Calculated properties

According to MACE-MPA-0 (machine-learned potential), Sr5N2Se2 (C2/m) (+3% biaxial strain in the (001) plane) has a total energy per atom referenced to zero strain of 12.63 meV/atom and a ⟨σ∥⟩ (tension positive) of 2.400 GPa. At the r2SCAN level, MgLi2SiTe4 (I-42m) shows a calculated electronic band gap of 1.80 eV. According to r2SCAN+SOC, V3Si5Ge (C2) has a formation energy from the elements of -0.39 eV/atom. At the HSE06 level, Ba3Tb2O5Cl2 (I4/mmm) (-1.2% biaxial strain in the (110) plane) (remark: doubtful: the k-points may have missed a band edge, or a crossing of bands) shows a calculated electronic band gap of 3.52 eV. At the PBEsol0 level, TiSn3SSe7 (P3m1) (+1.5% biaxial strain in the (0001) plane, other dimensions held) shows a calculated electronic band gap of 1.49 eV. At the r2SCAN level, Ni3Co (P63/mmc) shows a V/N of 10.6 Å³/atom. According to HSE06+D3, mercury phosphide (HgP2) (P63/mmc) has a calculated Eg (direct) of 0.522 eV. According to PET-OMAD-S (machine-learned potential), Ga4N3P (R3m) (at 2 GPa) has a V/N of 13.0 Å³/atom. At the PBEsol level, rubidium samarium oxide (RbSmO2) (R-3m) shows a V/N of 17.6 Å³/atom. Experiment gives RbSmO2 (R-3m) a volume of 18.23 Å³/atom (diffraction). At the MACE-MPA-0 (machine-learned potential) level, L10 FePd shows a V/N of 14.0 Å³/atom. According to PBEsol, Zn2Ga2N2SO (Pm) has a V/N of 13.3 Å³/atom. According to HISS, TlSe-type InTe (+1.6% uniaxial strain along [001]) has a calculated electronic band gap of 0.46 eV. As measured, unstrained InTe (I4/mcm) has a band gap of 0.22 eV (polycrystal, optical absorption).